With r2SCAN, we obtain for Sb substituting for Si (site 2 of 2) in SiGe in P63mc (1 in 16) a lattice constant a of 3.951 Å, a lattice constant c of 12.88 Å, a mean distance from the doped site to its 4 nearest neighbours of 2.601 Å and a change in volume per atom of 2.028 %.

With PBE, we obtain for a lead-on-bismuth substitution in rhombohedral BiFeO3 (substituted fraction x = 1/6) a lattice constant a of 5.599 Å, a lattice constant c of 13.98 Å, a mean distance from the doped site to its 6 nearest neighbours of 2.571 Å and a change in volume per atom of -0.962 %.

Calculations on an antimony-on-lead substitution in a sheet of PbSn3O4 (substituted fraction x = 1/4) with PBEsol yield a lattice constant a of 5.411 Å, a height between the outermost atoms of 2.612 Å, a mean distance from the doped site to its 4 nearest neighbours of 2.090 Å and a change in area per atom of 0.262 %.

Calculations on cubic Li2AgIn in F-43m with r2SCAN yield a lattice constant a of 6.532 Å. Experimentally, Li2AgIn (F-43m) has a = 6.572 Å (diffraction).

With PBEsol, we obtain for rhombohedral Al2B3N5 in R3m a lattice constant a of 2.783 Å and a lattice constant c of 34.30 Å.

Calculations on an arsenic-on-silicon substitution in tetragonal SmMn2Si2 in I4/mmm (substituted fraction x = 1/10) with PBEsol yield a lattice constant a of 3.874 Å, a lattice constant c of 10.45 Å, a mean distance from the doped site to its 5 nearest neighbours of 2.434 Å and a change in volume per atom of 0.246 %.

With PBEsol, we obtain for Ti2SiGe in Cmmm a lattice constant a of 3.641 Å, a lattice constant b of 4.320 Å, a lattice constant c of 7.538 Å, a density of 5.502 g/cm³, a mean distance to the nearest neighbour of 2.597 Å and a shortest distance between two atoms of 2.574 Å.

With PBEsol, we obtain for TiNb2MoN4 in P-3m1 a lattice constant a of 2.898 Å and a lattice constant c of 11.20 Å.

Calculations on rhombohedral CoZnO3 in R-3 with PBE yield a lattice constant a of 4.951 Å and a lattice constant c of 13.77 Å.

Calculations on a freestanding sheet of Ga2TeS with r2SCAN yield a lattice constant a of 3.852 Å, a mean distance to the nearest neighbour of 2.470 Å, a height between the outermost atoms of 4.746 Å and a mean distance from S to its 3 nearest neighbours of 2.418 Å.

With PBEsol, we obtain for an indium-on-tin substitution (6-fold site) in rhombohedral Hf3Sn3N8 in R-3m (substituted fraction x = 1/6) a lattice constant a of 6.410 Å, a lattice constant c of 15.57 Å, a mean distance from the doped site to its 6 nearest neighbours of 2.273 Å and a change in volume per atom of 0.478 %.

Calculations on P substituting for Si in Ta2Si in Fm-3m (1 in 8) with PBE yield a lattice constant a of 6.034 Å, a mean distance from the doped site to its 8 nearest neighbours of 2.578 Å and a change in volume per atom of -0.631 %.

With PBE, we obtain for Zn substituting for Fe in FeNbO4 in F222 (1 in 8) a lattice constant a of 5.458 Å, a lattice constant b of 5.459 Å, a lattice constant c of 10.12 Å, a mean distance from the doped site to its 6 nearest neighbours of 2.116 Å and a change in volume per atom of 0.112 %.

With PBE, we obtain for a niobium-on-tungsten substitution in tetragonal CaWO4 in I4_1/a (substituted fraction x = 1/4) a lattice constant a of 5.321 Å, a lattice constant c of 11.45 Å, a mean distance from the doped site to its 4 nearest neighbours of 1.874 Å and a change in volume per atom of -0.426 %.

Calculations on an oxygen-on-hydrogen substitution in fcc ScH2 (with 12.5% oxygen) with r2SCAN yield a lattice constant a of 4.848 Å, a mean distance from the doped site to its 4 nearest neighbours of 2.057 Å and a change in volume per atom of 4.871 %.

With PBEsol, we obtain for a cadmium-on-silver substitution in tetragonal Zr2AgCuSi4 in P-4m2 (substituted fraction x = 1/4) a lattice constant a of 3.720 Å, a lattice constant c of 9.190 Å, a mean distance from the doped site to its 8 nearest neighbours of 2.627 Å and a change in volume per atom of 0.458 %.

Calculations on Sc2InAlO6 in R3 with PBEsol yield a lattice constant a of 5.248 Å and a lattice constant c of 13.81 Å.

Calculations on WMo3Se8 in Pmm2 with PBE+D3(BJ) yield a lattice constant a of 3.279 Å, a lattice constant b of 12.74 Å and a lattice constant c of 5.680 Å.

Calculations on monoclinic MoCrSi4 in C2/m with PBEsol yield a lattice constant a of 8.273 Å, a lattice constant b of 3.132 Å, a lattice constant c of 6.242 Å, a density of 5.769 g/cm³, a mean distance to the nearest neighbour of 2.519 Å and a mean distance from Mo to its 10 nearest neighbours of 2.575 Å.

With r2SCAN, we obtain for a bismuth-on-calcium substitution in tetragonal SrCaTi2O6 in I-42m (substituted fraction x = 1/4) a lattice constant a of 5.446 Å, a lattice constant c of 7.855 Å, a mean distance from the doped site to its 8 nearest neighbours of 2.557 Å and a change in volume per atom of 0.876 %.

Calculations on orthorhombic ScGaN2 in Pmmn with PBE yield a lattice constant a of 3.114 Å, a lattice constant b of 4.490 Å and a lattice constant c of 6.116 Å.

With PBE+D3(BJ), we obtain for Bi substituting for Sn (site 4 of 4) in Sn4GeS5Se5 in P3m1 (8.33% Bi) a lattice constant a of 3.712 Å, a lattice constant c of 29.39 Å, a mean distance from the doped site to its 6 nearest neighbours of 2.831 Å and a change in volume per atom of 0.707 %.

With PBE, we obtain for a nitrogen-on-oxygen substitution (site 4 of 5) in orthorhombic AlPb2NbO6 in Pmm2 (with 8.33% nitrogen) a lattice constant a of 3.983 Å, a lattice constant b of 7.856 Å, a lattice constant c of 4.061 Å, a mean distance from the doped site to its 2 nearest neighbours of 2.013 Å and a change in volume per atom of 0.575 %.

Calculations on an arsenic-on-phosphorus substitution (next to 3 Fe and 6 Ni) in hexagonal FeNiP in P-62m (with 11.1% arsenic) with PBEsol yield a lattice constant a of 5.724 Å, a lattice constant c of 3.394 Å, a mean distance from the doped site to its 9 nearest neighbours of 2.314 Å and a change in volume per atom of 1.543 %.